Simulation summary

HSE06@PBE predicts that S₂Se₆Sn₃Zr (space group P3m1, No. 156) has a calculated smallest direct gap of 1.568 eV. LDA gives Al₂As₂GaP (space group P3m1, No. 156) (under uniaxial strain of +1.5% in the [0001] direction) a hole mass (harmonic mean over directions) of 0.156 m_e. rigid-ion Morse (force field) gives cubic perovskite BaO₃Ti (uniaxial [110] strain of +1.5%, laterally clamped) an energy relative to the unstrained cell of 2.688 meV/atom and a uniaxial stress, positive in tension of 4.403 GPa. rVV10 gives GeS (space group Fm3̄m, No. 225) a volume of 20.9 Å³/atom. In the lab, GeS (Pnma) shows a volume of 20.48 Å³/atom (diffraction). LDA gives CdMgTe₄Zn₂ (space group Cm, No. 8) (ε_biax = +1.5% in the (001) plane) an energy relative to the unstrained cell of 2.754 meV/atom and a mean in-plane stress, positive in tension of 0.972 GPa. CHGNet 0.3.0 (machine-learned potential) predicts that AsBiSr₃ (space group Pm3̄m, No. 221) has a volume of 39.6 Å³/atom. PBE predicts that GeNi₂Pd₂Si₃ (space group Pm, No. 6) (under uniaxial strain of +0.75% in the [001] direction) has a density of states within about 0.2 eV of the Fermi level of 0.342 states/eV per atom, an energy relative to the unstrained cell of 0.309 meV/atom and a uniaxial stress, positive in tension of 0.871 GPa. SevenNet-l3i5+D3(BJ) (machine-learned potential) predicts that Cd₃HgS₂Se₂ (space group P3m1, No. 156) (ε_biax = +3% in the (0001) plane) has an energy relative to the unstrained cell of 11.51 meV/atom and a mean in-plane stress, positive in tension of 2.232 GPa. LDA gives IrNi₃Si₄ (space group R3, No. 146) a density of states within about 0.2 eV of the Fermi level of 0.290 states/eV per atom. PBEsol gives Ba2TaSnO6 (space group P4/mmm) a volume of 14.9 Å³/atom. SCAN predicts that ordered Ta₀.₅Nb₀.₅C (space group P6̄m2, No. 187) has a density of states within about 0.2 eV of the Fermi level of 0.804 states/eV per atom and a mean Fermi velocity of 3.419 10⁵ m/s. PET-OMat-S (machine-learned potential) gives ScCo6Ge6 (space group P6/mmm) a volume of 13.2 Å³/atom.